First-principles data

Mg2 Sc1 Zn6 in P6/mmm | r2SCAN meta-GGA | cell volume per atom: 17 A^3/atom
ordered Ba0.5Ca0.5NiRuGe2 in C222 | DFT (PBEsol) | cell volume per atom: 18 A^3/atom
C2 La1 N1 Y2 in P-3m1 | MACE-MPA-0 (machine-learned potential) | cell volume per atom: 17 A^3/atom
tungsten diselenide (WSe2) in P63mc | PET-OMat-S+D3(BJ) (machine-learned potential) | cell volume per atom: 20 A^3/atom [expt.: WSe2 (P63/mmc): volume 20.15 Å³/atom (diffraction)]
Lu1 N1 Ni1 Si1 in P4/nmm | PET-OMAD-S (machine-learned potential) | cell volume per atom: 13 A^3/atom
C3 Ti1 V1 W1 in P3m1 | PET-OMAD-S (machine-learned potential) | cell volume per atom: 10 A^3/atom
ordered Pt2Ge0.5Si0.5 in P4/mmm | HISS | cell volume per atom: 16 A^3/atom
TaNb2Mo5 in I4/mmm | DFT-LDA | cell volume per atom: 16 A^3/atom
Bi1 Na2 Sb1 Se4 in P2/m | HSE06 hybrid DFT | cell volume per atom: 26 A^3/atom
AlB3N3P in R3m | MS-PBEl | cell volume per atom: 9 A^3/atom
Zn1 Zr2 in I4/mmm | DFT (PBEsol) | cell volume per atom: 20 A^3/atom
ordered GaP0.75Sb0.25 in Amm2 | DFT (PBEsol) | cell volume per atom: 22 A^3/atom
ordered PtGeTe0.5S0.5 in P21, at p = 20 GPa | DFT (PBEsol) | cell volume per atom: 17 A^3/atom
ScTaO4 in C2/c, -2.4% biaxial strain in the (001) plane | DFT (PBEsol) | cell volume per atom: 11 A^3/atom
ordered Hf0.2Zr0.8 in I4/m | HSE06 hybrid DFT | cell volume per atom: 23 A^3/atom
Al5 As1 Nb3 in C2 | HSE06 hybrid DFT | cell volume per atom: 16 A^3/atom